SrCu2O2 (space group I41/amd), Ti substituting for Sr, 1 in 6; optB86b-vdW+U; theoretical max. energy gap near EF 0.602 eV; theoretical E_LUMO − E_HOMO 0.194 eV [measured: undoped SrCu2O2 (I41/amd): band gap = 3.3 eV]
Cl6 Cs1 In2 Y1 (space group R3), Zn replacing In (Zn_In) (site 2 of 2), 1 in 6; hybrid DFT (HSE06) (remark: doubtful); theoretical max. energy gap near EF 1.143 eV
Ba2CN2Br2 (space group C2/m), S substituting for Br, 1 in 8; hybrid DFT (HSE06); theoretical max. energy gap near EF 3.536 eV; theoretical E_LUMO − E_HOMO 1.367 eV; total magnetization of the cell 1 μ_B; maximum site-projected spin moment 0.838 μ_B
Ga9Al17PbP18As9 (space group Imm2); hybrid DFT (HSE06); theoretical max. energy gap near EF 1.054 eV; maximum site-projected spin moment 0.134 μ_B
Rb2K2CdBi2 (space group R-3m); DFT (PBEsol); theoretical max. energy gap near EF 0.340 eV; theoretical E_LUMO − E_HOMO 0.340 eV
S5 Te1 Zn6 (space group R3); optB86b-vdW; theoretical max. energy gap near EF 1.652 eV; theoretical E_LUMO − E_HOMO 1.652 eV
Cu1 In1 S4 Sn1 (space group Imma); GW (G0W0@r²SCAN); theoretical max. energy gap near EF 0.954 eV; theoretical E_LUMO − E_HOMO 0.954 eV [measured: Cu1 In1 S4 Sn1 (alloy, Fd-3m): band gap = 1.58 eV (80 K, photoluminescence)]
double perovskite Sr2CoNbO6 (space group Fm-3m), La replacing Sr (La_Sr), 1 in 8; DFT (r2SCAN) (remark: doubtful: the cells may be in different spin or electronic states, so their differences needn't come from the stated change); theoretical max. energy gap near EF 1.325 eV; theoretical E_LUMO − E_HOMO 0.000 eV
MgCd4HgS6 (space group Cm), neutral S vacancy (site 2 of 6), 36-atom cell; hybrid DFT (HSE06); theoretical max. energy gap near EF 2.115 eV; theoretical E_LUMO − E_HOMO 2.115 eV
Hf3 S8 Zr1, atomically thin sheet; DFT (PBEsol); theoretical max. energy gap near EF 1.047 eV; theoretical E_LUMO − E_HOMO 1.047 eV
F6 Mg1 Mn1 Tl2 (space group Fm-3m); SOGGA; theoretical max. energy gap near EF 2.184 eV; theoretical E_LUMO − E_HOMO 2.184 eV
As1 Ba2 N1 Zn1 (space group P21/m), Cu replacing Zn (Cu_Zn), 1 in 8; hybrid DFT (HSE06); theoretical max. energy gap near EF 1.021 eV; theoretical E_LUMO − E_HOMO 0.000 eV
Ag2 Na4 P1 Sb1 (space group Amm2), neutral Na-on-Ag antisite (Na_Ag), 32-atom cell; HSE03+SOC; theoretical max. energy gap near EF 0.765 eV; theoretical E_LUMO − E_HOMO 0.765 eV
K2PbCr2O8 (space group R-3m); MN15; theoretical max. energy gap near EF 5.364 eV; theoretical E_LUMO − E_HOMO 5.364 eV
Al1 Ga2 In2 N5 (space group Cm), neutral O in an interstitial position (O_i), 30-atom cell; hybrid DFT (HSE06); theoretical max. energy gap near EF 2.073 eV; theoretical E_LUMO − E_HOMO 2.073 eV
Cd2 S1 Te5 Zn4 (space group P1), neutral S-on-Te antisite (S_Te) (site 4 of 5), 24-atom cell; evGW0@PBEsol; theoretical max. energy gap near EF 1.663 eV; theoretical E_LUMO − E_HOMO 1.663 eV
O6 Pb1 Ra2 Te1 (space group Fm-3m), Al replacing Pb (Al_Pb), 1 in 4; DFT (PBEsol); theoretical max. energy gap near EF 0.601 eV; theoretical E_LUMO − E_HOMO 0.000 eV
Al4 As4 Ga1 N1 (space group Cm), neutral vacant Al site (Va_Al) (site 1 of 4), 50-atom cell; hybrid DFT (HSE06); theoretical max. energy gap near EF 0.476 eV; theoretical E_LUMO − E_HOMO 0.000 eV
Cl8 Hg2 Pd1 Tl2 (space group C2/m), Ca replacing Tl (Ca_Tl), 1 in 4; TASK (remark: doubtful); theoretical max. energy gap near EF 1.300 eV
Cl4 O1 Re1 (space group I4), N replacing O (N_O), 1 in 5; GW (G0W0@r²SCAN) (remark: doubtful); theoretical max. energy gap near EF 1.408 eV; theoretical E_LUMO − E_HOMO 1.408 eV
GeSiN2O (space group Pmm2), neutral Ge vacancy, 40-atom cell; DFT (PBEsol); theoretical max. energy gap near EF 2.661 eV; theoretical E_LUMO − E_HOMO 0.116 eV
Ba2 La1 O6 Ru1 (space group R-3); r²SCANh (remark: not the ground state); theoretical max. energy gap near EF 2.009 eV; theoretical E_LUMO − E_HOMO 2.009 eV; maximum site-projected spin moment 1.874 μ_B [measured: Ba2 La1 O6 Ru1 (P-1): ordered moment = 1.96 μB (powder, for Ru, neutron diffraction)]
calcium nitride chloride (space group P63/mmc); MS1; theoretical max. energy gap near EF 2.894 eV; theoretical E_LUMO − E_HOMO 2.894 eV
Al2 Ga3 P4 Sb1 (space group Imm2), neutral P-on-Ga antisite (P_Ga) (site 1 of 3), 50-atom cell; DD-r²SCANH; theoretical max. energy gap near EF 0.816 eV; theoretical E_LUMO − E_HOMO 0.816 eV